Relaxed structures from a DFT study of Gd on Zn's site in ZnInGaO4 (R3m); ordered model

They can include metastable forms, forms that only their symmetry keeps from distorting, and reference structures, such as a clean host or a free molecule. Many lattices were held, and may come from another functional.

A supercell with the defect (9 Ga, 1 Gd, 9 In, 36 O and 8 Zn atoms, charge +1), relaxed in r2SCAN:
63
Lattice="-4.9757 -8.6182 0 -9.9514 0 0 3.3171 -3.8303 -8.603" pbc="T T T"
Zn -1.648 -6.694 -8.599
O -8.306 -10.539 -8.063
O -4.961 -10.536 -8.056
O -6.631 -7.643 -8.056
O -1.66 -10.374 -8.018
O -3.311 -7.655 -8.041
O -0.007 -7.659 -8.038
O -4.839 -4.866 -8.018
O 1.522 -4.864 -8.018
O -1.662 -4.791 -8.038
O -6.64 -3.834 -6.203
Ga -8.298 -10.536 -6.082
Ga -4.98 -10.543 -6.089
O -9.94 -9.57 -6.078
O -6.641 -9.58 -6.109
O -3.325 -9.575 -6.05
Ga -9.954 -7.66 -6.059
Ga -6.645 -7.659 -6.089
Ga -3.306 -7.654 -6.085
O -8.302 -6.71 -6.082
O -4.979 -6.71 -6.051
O -1.65 -6.698 -6.109
Ga -1.659 -4.79 -6.059
O -3.306 -3.824 -6.078
O -0.011 -3.834 -6.081
Ga -11.602 -10.494 -6.042
Ga -8.334 -4.811 -6.021
Ga -4.938 -4.8 -6.042
O -6.666 -7.652 -4.151
O -9.957 -7.661 -4.106
O -3.281 -7.639 -4.149
O -8.273 -4.776 -4.103
O -1.663 -4.791 -4.106
O -4.996 -4.743 -4.127
O -6.607 -1.954 -4.127
O -3.341 -1.928 -4.129
O -0.01 -1.946 -4.15
In -13.249 -9.586 -3.175
In -6.658 -9.588 -3.157
In -4.976 -6.68 -3.175
In -9.946 -9.574 -3.035
In -11.605 -6.7 -3.034
In -8.296 -6.706 -3.043
In -9.956 -3.83 -3.043
In -6.633 -3.829 -2.992
In -3.314 -3.825 -3.035
O -4.971 -8.614 -2.177
O -11.634 -8.631 -2.002
O -8.266 -8.622 -1.991
O -6.613 -5.769 -1.995
O -3.342 -5.759 -2.002
O -9.942 -5.739 -1.973
O -4.969 -2.868 -1.968
O -8.303 -2.84 -1.995
O -1.649 -2.846 -1.991
Zn -11.54 -8.611 -0.039
Zn -8.361 -8.615 -0.029
Gd -4.98 -8.62 -0.034
Zn -9.952 -5.744 -0.005
Zn -6.672 -5.69 -0.036
Zn -3.279 -5.685 -0.039
Zn -8.265 -2.93 -0.036
Zn -1.692 -2.93 -0.029

A supercell with the defect (25 Ga, 1 Gd, 25 In, 100 O and 24 Zn atoms, charge +1), relaxed in r2SCAN:
175
Lattice="-8.2929 -4.7879 8.603 0 9.5758 8.603 -8.2929 4.7879 -8.603" pbc="T T T"
O -8.294 4.787 -6.193
Ga -9.996 3.805 -6.022
Ga -6.591 3.805 -6.023
Ga -8.293 6.753 -6.023
O -9.934 3.84 -4.106
O -6.653 3.84 -4.107
O -8.293 6.682 -4.107
In -13.267 1.916 -3.042
In -9.952 1.909 -3.037
In -6.635 1.909 -3.037
In -3.32 1.916 -3.042
In -11.615 4.791 -3.037
In -8.293 4.788 -2.987
In -4.972 4.791 -3.037
In -9.957 7.663 -3.037
In -6.63 7.663 -3.037
In -8.293 10.53 -3.042
O -11.61 2.873 -1.979
O -8.293 2.865 -1.972
O -4.977 2.873 -1.979
O -9.959 5.749 -1.972
O -6.628 5.749 -1.972
O -8.293 8.617 -1.979
Zn -9.935 0.008 -0.013
Zn -6.652 0.008 -0.013
Zn -11.608 2.874 -0.003
Zn -8.293 2.873 0.003
Zn -4.979 2.874 -0.003
Zn -9.952 5.745 0.003
Zn -6.635 5.745 0.003
Zn -3.333 5.756 -0.013
Zn -8.293 8.615 -0.003
Zn -4.975 8.599 -0.013
O -13.286 1.905 0.552
O -9.954 1.916 0.557
O -6.633 1.916 0.557
O -3.301 1.905 0.552
O -11.611 4.785 0.557
O -8.293 4.788 0.556
O -4.976 4.785 0.557
O -9.95 7.662 0.557
O -6.637 7.662 0.557
O -8.293 10.553 0.552
Ga -11.599 -0.958 2.534
Ga -4.988 -0.958 2.534
Ga -8.293 -0.95 2.509
O -13.254 0.005 2.533
O -9.95 0.004 2.51
O -6.637 0.004 2.51
O -3.333 0.005 2.533
Ga -13.266 1.917 2.54
Ga -9.952 1.916 2.53
Ga -6.635 1.916 2.53
Ga -3.321 1.917 2.54
O -14.915 2.882 2.533
O -11.614 2.87 2.504
O -8.293 2.872 2.509
O -4.972 2.87 2.504
O -1.671 2.882 2.533
Ga -14.922 4.798 2.534
Ga -11.609 4.787 2.53
Ga -8.293 4.788 2.529
Ga -4.977 4.787 2.53
Ga -1.665 4.798 2.534
O -13.265 5.745 2.51
O -9.952 5.745 2.509
O -6.634 5.746 2.509
O -3.322 5.745 2.51
Ga -13.262 7.656 2.509
Ga -9.951 7.66 2.53
Ga -6.636 7.66 2.53
Ga -3.325 7.656 2.509
O -11.608 8.614 2.51
O -8.293 8.622 2.504
O -4.978 8.614 2.51
Ga -11.616 10.523 2.534
Ga -8.293 10.529 2.54
Ga -4.97 10.523 2.534
O -9.955 11.475 2.533
O -6.632 11.475 2.533
O -11.608 -0.96 4.488
O -4.979 -0.96 4.489
O -8.293 -0.925 4.464
O -13.27 1.915 4.493
O -9.955 1.916 4.481
O -6.632 1.916 4.481
O -3.317 1.914 4.493
O -14.929 4.791 4.488
O -11.611 4.784 4.481
O -8.293 4.788 4.478
O -4.976 4.784 4.481
O -1.658 4.791 4.488
O -13.24 7.644 4.464
O -3.347 7.643 4.464
O -9.949 7.662 4.481
O -6.637 7.662 4.481
O -11.614 10.532 4.488
O -8.293 10.534 4.493
O -4.973 10.532 4.488
In -8.293 -2.846 5.426
In -14.904 8.604 5.426
In -1.683 8.604 5.426
In -8.293 2.873 5.548
In -9.952 5.745 5.548
In -6.635 5.745 5.548
In -9.953 0.005 5.558
In -6.634 0.005 5.558
In -11.608 2.874 5.557
In -4.978 2.874 5.556
In -13.265 5.742 5.558
In -3.322 5.742 5.558
In -11.605 8.616 5.558
In -8.293 8.615 5.556
In -4.982 8.616 5.558
O -9.93 -1.935 6.605
O -6.657 -1.935 6.605
O -11.607 0.957 6.621
O -8.293 0.956 6.619
O -4.98 0.957 6.621
O -13.268 3.833 6.621
O -9.95 3.831 6.611
O -6.637 3.831 6.611
O -3.319 3.833 6.621
O -14.934 6.732 6.605
O -11.612 6.704 6.619
O -8.293 6.701 6.611
O -4.975 6.704 6.619
O -1.653 6.732 6.605
O -13.297 9.566 6.605
O -9.954 9.573 6.621
O -6.633 9.573 6.621
O -3.29 9.566 6.605
Zn -9.999 -1.838 8.57
Zn -6.588 -1.838 8.57
Zn -8.293 0.963 8.591
Zn -4.961 0.968 8.59
Zn -9.951 3.83 8.574
Zn -6.635 3.83 8.574
Zn -3.319 3.811 8.59
Zn -14.884 6.624 8.57
Zn -1.703 6.623 8.571
Zn -11.605 6.7 8.591
Zn -8.293 6.702 8.574
Zn -4.982 6.7 8.591
Zn -13.179 9.577 8.57
Zn -3.408 9.577 8.57
O -8.293 2.882 9.149
O -9.944 5.741 9.149
O -6.643 5.741 9.149
O -8.293 -2.71 9.192
O -9.964 0.03 9.16
O -6.623 0.03 9.16
O -11.604 2.876 9.152
O -4.983 2.876 9.152
O -13.249 5.72 9.16
O -3.338 5.719 9.161
O -14.786 8.536 9.192
O -1.801 8.536 9.192
O -11.578 8.613 9.16
O -8.293 8.61 9.152
O -5.009 8.613 9.16
O -8.293 0.946 11.094
Ga -8.293 2.864 11.1
O -9.957 3.827 11.131
O -6.63 3.827 11.131
Ga -9.959 5.749 11.1
Ga -6.628 5.749 11.1
O -11.62 6.708 11.094
O -8.293 6.708 11.131
O -4.967 6.708 11.094
O -8.293 2.837 13.045
O -9.983 5.763 13.045
O -6.604 5.763 13.045
O -8.293 4.788 15.03
Gd -8.294 4.787 17.179

A supercell with the defect (9 Ga, 1 Gd, 9 In, 36 O and 8 Zn atoms, charge +1), relaxed in HSE06:
63
Lattice="-4.9688 -8.6062 0 -9.9376 0 0 3.3125 -3.825 -8.6122" pbc="T T T"
O -8.295 -10.526 -8.067
O -4.957 -10.524 -8.059
O -6.624 -7.635 -8.059
O -1.657 -10.375 -8.026
O -3.307 -7.646 -8.044
O -0.008 -7.65 -8.042
O -4.845 -4.853 -8.026
O 1.529 -4.854 -8.026
O -1.661 -4.786 -8.043
O -6.632 -3.83 -6.21
Ga -8.288 -10.523 -6.089
Ga -4.974 -10.529 -6.092
O -9.93 -9.559 -6.082
O -6.633 -9.568 -6.109
O -3.32 -9.564 -6.061
Ga -9.941 -7.65 -6.065
Ga -6.636 -7.65 -6.093
Ga -3.304 -7.646 -6.089
O -8.291 -6.702 -6.085
O -4.973 -6.701 -6.062
O -1.65 -6.691 -6.106
Ga -1.658 -4.785 -6.065
O -3.304 -3.821 -6.082
O -0.011 -3.83 -6.084
Ga -11.588 -10.48 -6.045
Ga -8.324 -4.806 -6.026
Ga -4.932 -4.797 -6.045
O -6.652 -7.644 -4.152
O -3.285 -7.634 -4.151
O -0.008 -1.94 -4.152
O -9.943 -7.653 -4.112
O -8.263 -4.771 -4.111
O -1.661 -4.785 -4.112
O -4.991 -4.745 -4.132
O -6.605 -1.95 -4.132
O -3.334 -1.925 -4.134
In -13.234 -9.574 -3.171
In -6.648 -9.576 -3.16
In -4.971 -6.674 -3.171
In -11.591 -6.692 -3.051
In -8.285 -6.698 -3.054
In -9.943 -3.826 -3.054
In -9.933 -9.563 -3.049
In -6.626 -3.826 -3.006
In -3.31 -3.822 -3.049
O -4.966 -8.604 -2.166
O -11.615 -8.619 -2.018
O -8.258 -8.611 -2.007
O -6.608 -5.759 -2.009
O -9.93 -5.733 -1.993
O -3.334 -5.75 -2.018
O -4.964 -2.866 -1.988
O -8.292 -2.843 -2.009
O -1.649 -2.846 -2.007
Zn -11.528 -8.602 -0.047
Zn -8.349 -8.605 -0.038
Gd -4.975 -8.61 -0.027
Zn -9.94 -5.737 -0.015
Zn -6.662 -5.685 -0.041
Zn -3.277 -5.681 -0.047
Zn -8.255 -2.926 -0.041
Zn -4.961 -2.863 -0.007
Zn -1.691 -2.927 -0.038

A supercell with the defect (9 Ga, 1 Gd, 9 In, 36 O and 8 Zn atoms, charge +1), relaxed in PBEsol:
63
Lattice="-4.9748 -8.6167 0 -9.9497 0 0 3.3166 -3.8296 -8.5971" pbc="T T T"
Zn -1.649 -6.695 -8.596
O -8.305 -10.538 -8.062
O -4.963 -10.535 -8.054
O -6.631 -7.645 -8.055
O -1.661 -10.376 -8.017
O -3.313 -7.656 -8.042
O -0.007 -7.66 -8.038
O -4.841 -4.865 -8.017
O 1.522 -4.865 -8.018
O -1.663 -4.79 -8.039
O -6.64 -3.835 -6.205
Ga -8.298 -10.536 -6.081
Ga -4.98 -10.543 -6.086
O -9.94 -9.57 -6.078
O -6.642 -9.58 -6.107
Ga -9.952 -7.66 -6.058
Ga -6.644 -7.659 -6.086
Ga -3.307 -7.655 -6.084
O -8.301 -6.711 -6.082
O -1.651 -6.699 -6.112
Ga -1.66 -4.79 -6.058
O -3.307 -3.825 -6.078
O -0.012 -3.835 -6.081
Ga -11.601 -10.493 -6.038
O -3.325 -9.575 -6.049
O -4.979 -6.71 -6.049
Ga -8.334 -4.812 -6.019
Ga -4.938 -4.802 -6.038
O -9.957 -7.662 -4.105
O -6.665 -7.653 -4.147
O -3.282 -7.639 -4.147
O -8.273 -4.777 -4.101
O -1.664 -4.793 -4.105
O -4.997 -4.744 -4.123
O -6.607 -1.957 -4.123
O -3.342 -1.93 -4.126
O -0.011 -1.947 -4.147
In -13.249 -9.586 -3.172
In -6.658 -9.588 -3.153
In -4.976 -6.681 -3.172
In -9.946 -9.574 -3.034
In -11.604 -6.7 -3.033
In -8.296 -6.706 -3.043
In -9.956 -3.832 -3.042
In -6.634 -3.831 -2.989
In -3.314 -3.827 -3.034
O -4.971 -8.614 -2.173
O -11.633 -8.631 -2.003
O -8.266 -8.622 -1.992
O -6.613 -5.771 -1.995
O -3.342 -5.76 -2.003
O -9.942 -5.74 -1.975
O -4.969 -2.869 -1.968
O -8.304 -2.842 -1.995
O -1.65 -2.848 -1.992
Zn -11.543 -8.611 -0.042
Zn -8.359 -8.613 -0.032
Gd -4.981 -8.62 -0.031
Zn -9.952 -5.744 -0.009
Zn -6.672 -5.693 -0.039
Zn -3.28 -5.689 -0.042
Zn -8.267 -2.93 -0.039
Zn -1.691 -2.931 -0.032
